* VMnB2 (Amm2): DFT (r2SCAN) shear modulus 208 GPa, Young's modulus 480 GPa, Poisson ratio 0.15, density 6.02 g/cm³, hydrostatic bulk modulus 230 GPa, universal anisotropy index 0.09
* Ga3Zn4MgLa2 (P-4m2, no. 115): DFT (r2SCAN) shear modulus 49.3 GPa, Young's modulus 121 GPa, Poisson ratio 0.22, density 6.37 g/cm³, hydrostatic bulk modulus 72.5 GPa, universal anisotropy index 0.22
* SrHf(PO4)2 (C2/m): DFT (r2SCAN) shear modulus 43.9 GPa, Young's modulus 108 GPa, Poisson ratio 0.23, density 4.55 g/cm³, hydrostatic bulk modulus 59.2 GPa, universal anisotropy index 1.1
* NbZnAl (Imma): DFT (r2SCAN) shear modulus 120 GPa, Young's modulus 286 GPa, Poisson ratio 0.19, density 6.76 g/cm³, hydrostatic bulk modulus 156 GPa, universal anisotropy index 0.02
* C2S (P2_1/m, no. 11): DFT (r2SCAN) shear modulus 42.1 GPa, Young's modulus 112 GPa, Poisson ratio 0.33, density 3.12 g/cm³, hydrostatic bulk modulus 102 GPa, universal anisotropy index 3.5 [experimental value: Ca2SiO4 (P21/c): bulk modulus = 103 GPa (powder); Ca2SiO4 (phase not stated): Young's modulus = 140 GPa, density = 3.28 g/cm³ (293 K)]
* ScZr2P2 (P4/mbm): DFT (r2SCAN) shear modulus 91.8 GPa, Young's modulus 224 GPa, Poisson ratio 0.22, density 5.36 g/cm³, hydrostatic bulk modulus 131 GPa, universal anisotropy index 0.05
* C5H5BrCuN3O2 (P2_1/c, no. 14): r2SCAN+rVV10 shear modulus 6.0 GPa, Young's modulus 16.1 GPa, Poisson ratio 0.35, density 2.51 g/cm³, hydrostatic bulk modulus 16.7 GPa, universal anisotropy index 3.3
* Sc4Ni2IrCu (R-3m): DFT (r2SCAN) shear modulus 56.1 GPa, Young's modulus 146 GPa, Poisson ratio 0.30, density 7.07 g/cm³, hydrostatic bulk modulus 122 GPa, universal anisotropy index 0.00